1. CaNbO2N (space group Cc): HSE06 theoretical bandgap 3.20 eV; vs experiment: CaNbO2N (alloy, Pnma): band gap = 2.1 eV (optical absorption edge)